Simulation summary

According to PBE+U, KCr2Ir2O8 (C2/m) has a volume of 12.5 Å³ per atom.
At the PET-OMat-S (machine-learned potential) level, Cu6FeGeS8 (F-43m) shows a volume of 18.0 Å³ per atom.
At the PBEsol+U level, cubic PbHfO3 (Pm-3m) shows a volume of 13.8 Å³ per atom. In the lab, PbHfO3 (Pbam) shows a volume of 13.97 Å³/atom (diffraction).
According to vdW-DF-cx, TiTaGe₂Si₂ (C2, monoclinic) has a volume of 15.2 Å³ per atom.